Calculated properties

crystal; symmetry; theory; volume per atom [Å3/atom]; measured
cubic KBH4; F-43m; r2SCAN+rVV10; 11.8; KBH4 (P42/nmc): volume 12.01 Å³/atom (diffraction)
zirconium rhodium phosphide (ZrRh2P2); P-3m1; r2SCAN; 15.8; -
In-Sn compound In4Sn; R3m; r2SCAN; 26.7; -
Rb3TeO3F3; R3; r2SCAN; 19.1; -
barium phosphide (BaP8); C2/m; r2SCAN; 22.6; -
Nb-Pd-Zn compound Nb2Pd2Zn; I4/mmm; PBE; 16.0; -
LiScS2; R-3m; r2SCAN+rVV10; 17.7; -
potassium lithium bismuth oxide (KLiBi2O4); C2; rev-vdW-DF2; 17.5; -
LiMgPd; Pnma; PBE; 16.3; -
tetragonal BaC2; I4/mmm; HSE06; 23.0; -
molybdenum iridium boride (MoIrB2); Imm2; r2SCAN+rVV10; 10.7; -
LiTaOF4; P4/n; r2SCAN; 13.3; -